Calculated properties

GGA-PBEsol run on ZrNbRuC in P63mc finished: K0 = 222 GPa
GGA-PBEsol run on Sn2Si2CGe3 in #38 finished: K0 = 74 GPa
SevenNet-l3i5 (machine-learned potential) run on Mg3Sc4Rh in #123 finished: K0 = 50 GPa
PET-OMAD-S (machine-learned potential) run on titanium(IV) nitride in #12 finished: K0 = 212 GPa; vs measured: Ti3N4 (I-43d): bulk modulus 290 GPa (X-ray P-V equation of state in a diamond anvil cell)
rVV10 run on InGa3Te2Se2 in #160 finished: K0 = 28 GPa
PET-OMat-S (machine-learned potential) run on Zr2TiCo6Sn3 in Immm finished: K0 = 144 GPa
PET-OMAD-S (machine-learned potential) run on MgGeSe2 in #164 finished: K0 = 59 GPa
PET-OMAD-S (machine-learned potential) run on MgZrIrAl in #216 finished: K0 = 139 GPa
GGA-PBEsol run on LuScAl2O6 in R3 finished: K0 = 175 GPa
rev-vdW-DF2 run on ScPdSn in #216 finished: K0 = 99 GPa
PET-OMAD-S (machine-learned potential) run on HfTa2Nb2 in #12 finished: K0 = 144 GPa
GGA-PBEsol run on Ba2CaRuS6 in #87 finished: K0 = 66 GPa
DFT-LDA run on Ba2SrCa3As6 in #155 finished: K0 = 48 GPa
SOGGA run on Hg3MgSeTe3 in #25 finished: K0 = 43 GPa
PET-OMAD-S (machine-learned potential) run on SnGeSi2O8 in #12 finished: K0 = 247 GPa
r²SCAN run on Na2MoO2Te2 in #15 finished: K0 = 14 GPa